DFT results

crystal	symmetry	case	functional	remark	average volume per atom [Å³ per atom]	expt.
CsHF	C2/m, #12	-1.5% [100] uniaxial strain	LDA	doubtful: it relaxed to a cell whose proportions differ from the given one's by over 8%	19.9	-
Y<sub>3</sub>Rh<sub>2</sub>Ag	P4/mmm, #123	-	r2SCAN+rVV10	-	21.0	-
ordered Sn<sub>0.2</sub>Si<sub>0.3</sub>Ge<sub>0.5</sub>	R3m, #160	-	r²SCAN	-	24.2	-
Sc<sub>2</sub>Ag<sub>3</sub>	I4/mmm, #139	-	PET-MAD-S 1.6 (machine-learned potential)	-	19.2	-
AlB<sub>4</sub>N<sub>5</sub>	Imm2, #44	external pressure of 6 GPa	PET-OMat-S (machine-learned potential)	-	6.7	-
Co<sub>3</sub>PdC	Pm-3m, #221	-	HISS	-	11.6	-
MgV2O6	C2/m	-1.6% biaxial strain in the (001) plane	PET-MAD-S 1.6+D3(BJ) (machine-learned potential)	-	12.4	unstrained MgV2O6 (C2/m): volume 11.28 Å³/atom (diffraction)
ordered AlAs<sub>0.25</sub>Sb<sub>0.75</sub>	Amm2, #38	external pressure of 3 GPa	GGA-PBEsol	-	26.4	-
rock-salt cadmium sulphide	-	biaxially strained by -1% in the (110) plane	HISS	-	19.8	unstrained CdS (F-43m): volume 24.81 Å³/atom (diffraction)
Ni3PtAu4	R-3m	-	EAM (force field)	-	14.6	-
RbLiHfF6	P312	-	r²SCAN	-	17.1	-
Ti<sub>2</sub>AlC	R3m, #160	-	rev-vdW-DF2	-	13.9	-
Heusler YAu2In	Fm-3m	-	GGA-PBEsol	-	20.4	volume 20.58 Å³/atom (diffraction)
Y<sub>10</sub>PN	P2/m, #10	biaxially strained by +3% in the (001) plane	SG4	-	29.1	-
HfMoSn<sub>2</sub>S<sub>8</sub>	C2/m, #12	-	GGA-PBEsol	-	22.3	-
tetragonal strontium dicarbide	I4/mmm, #139	biaxially strained by -2.4% in the (110) plane	HSE	-	18.4	unstrained SrC2 (I4/mmm): volume 19.09 Å³/atom (diffraction)